First-principles data

Compound, Symmetry, Case, Method, Remark, Result, experimental value
trigonal ordered Ga0.5Al0.5N, P3m1, P3m1 order with 50% unlike pairs, DFT-PBEsol, -, volume 10.9 Å³ per atom, -
AlZr2C MAX phase, P63/mmc, -, DFT (LDA), -, formation energy -0.72 eV per atom, -
rhombohedral ordered PbS0.5Se0.5, R-3m, +4.5% shear strain between [1-100] and [0001], RPBE, -, lowest optical phonon at the zone centre (negative if imaginary) 16.79 cm⁻¹, -
trigonal Al2GaIn3N6, P3m1, P3m1 order with 0% unlike pairs, PET-OMat-S (machine-learned potential), -, formation energy -0.45 eV per atom, -
tetragonal HfGe2SnO8, P-4m2, -, DFT-PBE, -, density 7.176 g/cm³; mean distance to the nearest neighbour 1.947 Å; lattice constant a 3.438 Å; lattice constant c 11.17 Å; mean distance from the Ge site to its 4 nearest neighbours 1.915 Å, -
3R-MoSSe, R3m, "-3% biaxial strain in the (0001) plane, other dimensions held", HSE06@PBE, -, calculated band gap 1.10 eV, "MoSSe (P3m1): optical gap 1.78 eV (film, 1 layer, 0 K, photoluminescence of the neutral exciton)"
monoclinic ordered GaP0.8As0.2, Cm, -, GFN1-xTB (tight binding), -, shear modulus (Hill average) 37.22 GPa; Young's modulus (Hill average) 94.12 GPa; Poisson's ratio (Hill average) 0.265; Vickers hardness (empirical estimate) 5.620 GPa; longitudinal speed of sound in a polycrystal 5.394 km/s; transverse speed of sound in a polycrystal 3.052 km/s, -
monoclinic CuPtMnCo2Al5, Pm, -, DFT (LDA), doubtful: it includes the strain energy of another functional's geometry, formation energy -0.55 eV per atom, -